First-principles data

r²SCAN+rVV10 predicts that Bi2Sn2S5 (P-3m1) has a volume of 25 Å³/atom.
r2SCAN gives Ag1 Al2 Au7 (I4/mmm, no. 139) a formation energy of -0.2 eV/atom.
r2SCAN gives La2Co3 (Cmce) a magnetic moment of 0.0 μB/atom.
r2SCAN gives Ni3 Sc4 Si1 (Pmm2, no. 25) a magnetic moment of 0.0 μB/atom.
rev-vdW-DF2 predicts that Sn2 Te5 (R3m, no. 160) has a density of 6.39 g/cm³, an energy above competing phases of 29 meV/atom and a states at Fermi level of 0.09 per eV per atom.
r2SCAN gives Cl4 Li2 Sr1 (I-42d, no. 122) a density of 2.48 g/cm³, an energy above competing phases of 36 meV/atom and a cohesive energy of 3.82 eV/atom.
r2SCAN predicts that Al2 Ba1 Mg2 N4 (Cm, no. 8) has a density of 4.25 g/cm³, an energy above competing phases of 6 meV/atom and a cohesive energy of 4.74 eV/atom.
r2SCAN predicts that C3 Ho2 Ta2 (C2/m, no. 12) (remark: 4f moments left out) has a magnetic moment of 0.0 μB/atom.
r2SCAN predicts that Al1 C2 O6 Tl1 (R-3, no. 148) has a calculated band gap of 4.5 eV.
PBEsol gives the (0001) Al2 Nb1 Ti3 surface (P-3m1, no. 164) a surface energy of 2.2 J/m2.
r2SCAN gives gold monoselenide (AuSe) (C2/m, no. 12) a volume of 25 Å³/atom. As measured, AuSe (C2/m) has a volume of 23.02 Å³/atom (diffraction).
HSE06 gives As3 Cd2 Ge2 P1 (C2, no. 5) a calculated least direct gap of 0.82 eV.